Computed values

Q: What does DFT (PBEsol) give for TiW2NbSi4 [Pmm2, #25]?
A: The density of states N(E) averaged over approximately E_F ± 0.2 eV is 0.472 states/eV per atom.

Task: estimate the DFT (PBE) result for ordered Mg0.25Cd0.75Se [Amm2, #38] (+3% uniaxial strain along [100]).
Answer: cell volume per atom 29.3 Å³/atom

Experiment gives Zr0.5Ti0.5O2 (alloy, Pbcn) a band gap of 3.65 eV (diffuse reflectance at room temperature).
Task: estimate the GLLB-SC result for ordered Zr0.5Ti0.5O2 [I41/a, #88].
Answer: theoretical band gap 5.56 eV

Task: estimate the PET-MAD-S 1.6 (machine-learned potential) result for NaInCl4 [R-3m, #166].
Answer: frequency of the lowest Γ-point optical mode (negative values denote imaginary frequencies) -86.59 cm⁻¹

Q: What does DFT (PBEsol) give for La2PdO4 [I4/mmm, #139] (on the lattice of La2CuO4)?
A: The mean nearest-neighbour distance is 2.191 Å and the average Pd-site bond length (4 nearest neighbors) is 1.982 Å.

Q: What does DFT (r2SCAN) give for Zr8Mo4CN3 [P-3m1, #164] (at 16 GPa)?
A: The density of states N(E) averaged over approximately E_F ± 0.4 eV is 0.814 states/eV per atom.

Q: What does DFT (PBE) give for TaVS5 [I4mm] (at 2 GPa)?
A: The a-axis length is 6.308 Å, the c lattice constant is 10.84 Å, the density is 3.020 g/cm3, the mean nearest-neighbour distance is 2.214 Å, the shortest Ta nearest-neighbour distance is 2.240 Å and the longest center-to-vertex distance in the Ta coordination polyhedron is 2.341 Å.

Task: estimate the DFT (PBEsol) result for YCuTe2 [P3m1] (+2.4% biaxial strain in the (10-10) plane, other dimensions held).
Answer: E_strain 12.01 meV/atom and avg. in-plane stress (+ = tension) 2.862 GPa